DFT results

According to PET-OMat-S (machine-learned potential), tetragonal Ta$_{8}$VCrC$_{8}$ [P4/m] has a G$_{H}$ of 142.2 GPa, an aggregate Young's modulus Y (VRH) of 358.0 GPa, a highest Gamma-point phonon wavenumber of the calculated cell of 755.0 cm^-1, a formation energy referenced to the I4/m phases of Ta$_{4}$CrC$_{4}$ and Ta$_{4}$VC$_{4}$ of -0.053 meV atom⁻¹, a Voigt-Reuss-Hill Poisson ratio ν$_{VRH}$ of 0.259 and a speed of sound (longitudinal, polycrystalline) of 5.839 km s⁻¹.
According to PBE0@PBE, the wurtzite CdTe(10-10) surface [P6$_{3}$mc] (slab thickness = 15.8 Å) has a calculated E$_{g}$ (direct) of 2.464 eV. Experiment gives CdTe (P63mc) a band gap of 1.47 eV (film, UV-Vis absorption).
At the DFT-PBEsol level, the neutral Ru$_{\mathrm{Pt}}$ defect (5-fold site) in tetragonal Y$_{2}$RuPt$_{3}$Ga$_{4}$ [P-4m2] (vs. pure elements, 40 atoms/cell) shows a formation energy E$_{f}$ of 1.6 eV.
According to GAM, the Pt$_{\mathrm{Ni}}$ defect (next to 2 Co, 8 Fe and 2 Ni) in tetragonal Fe$_{4}$CoNi$_{3}$ [I4/mmm] (1-in-12 replacement) has an average DOS within approximately ±0.4 eV of the Fermi level of 0.832 states/eV per atom, a spin polarization around the Fermi energy of -68.06 %, a total spin moment per cell of 58.98 μ_B and a largest single-site spin moment (m$_{max}$) of 2.826 μ_B.